C11H13ON4Cl (P1): calculated and measured properties

Volume: expt.: 9.87 Å³/atom (293 K, diffraction) | calculated: r2SCAN+rVV10 9.18 Å³/atom